formula, space group, method, ΔEf [eV per atom], measured
K3Pt4In4, I-43m, DFT-r2SCAN, -0.46, -
Ruddlesden-Popper Ca2MnO4, I41/acd, r2SCAN+U, -2.78, -
GdNiGa5, P4/mmm, DFT-r2SCAN, -0.47, -
B33 ZrNi, Cmcm, DFT-r2SCAN, -0.46, "formation enthalpy -101 kJ/mol (298 K, direct synthesis calorimetry)"
La2MgMnO6, R-3, r2SCAN+U, -3.20, -
PbGe3S4, Pm, DFT-r2SCAN, -0.34, -
ordered Ba2SiTe2.5Se1.5, P1, r2SCAN+rVV10, -1.46, -
BiSb3Se6, P21/m, DFT-r2SCAN, -0.30, -